DFT results

crystal, symmetry, case, functional, remark, result, expt.
half-Heusler MnPdSb, F-43m, -, WC+SOC, -, theoretical electronic band gap 0.0 eV, -
cubic Cs2AuInBr6, No. 225, -, rev-vdW-DF2, -, theoretical electronic band gap 0.0 eV, -
cubic NbCo2, No. 227, -, PBEsol, -, lowest optical phonon frequency at Γ (imaginary shown as negative) -77.25 cm-1, -
hexagonal W3MoS8, No. 187, -2.25% (0001) biaxial strain, PBE+D3(BJ), -, volume 17 Å3/atom, -
HfVSe4, P2/m, +0.75% biaxial strain in the (100) plane, PBE+D3(BJ), "doubtful: the average over energy may be far from the value at the Fermi level itself, and can even change the other way", DOS within ~0.2 eV of EF 0.465 states/eV per atom; spin polarization near EF 73.99 %, -
wurtzite zinc monoselenide, No. 186, +1% uniaxial strain parallel to [0001], GW (G0W0 from PBE), -, theoretical minimum vertical band gap 2.378 eV, "unstrained ZnSe (wurtzite, P63mc): band gap = 2.83 eV"
Cu2GaAlO4, P-3m1, -, GW (G0W0 from PBE), -, theoretical minimum vertical band gap 3.040 eV, -
hexagonal-diamond Ge, P63/mmc, +1% uniaxial strain along [11-20], revPBE, -, lowest optical phonon frequency at Γ (imaginary shown as negative) 52.73 cm-1, -
trigonal InAl4BN6, No. 156, -, LDA, -, formation energy from the elements -1.2 eV atom⁻¹, -
cubic PdTe2 (palladium ditelluride), No. 205, -, PBEsol, -, longitudinal wave velocity of the polycrystalline aggregate 3.920 km/s; transverse wave speed cT in a polycrystalline solid 1.863 km/s; θD from elastic constants 217.3 K, "PdTe2 (trigonal CdI2 type, P-3m1): Debye temperature = 202 K (single crystal, calorimetric, thermal relaxation calorimetry)"
trigonal MgCd2ZnS4, No. 156, -, r2SCAN, -, directionally averaged hole effective mass (harmonic mean) 0.533 m0, -
HfTiV2N4, P2/m, -, SCAN, doubtful: it includes the strain energy of another functional's geometry, formation energy from the elements -1.5 eV atom⁻¹, -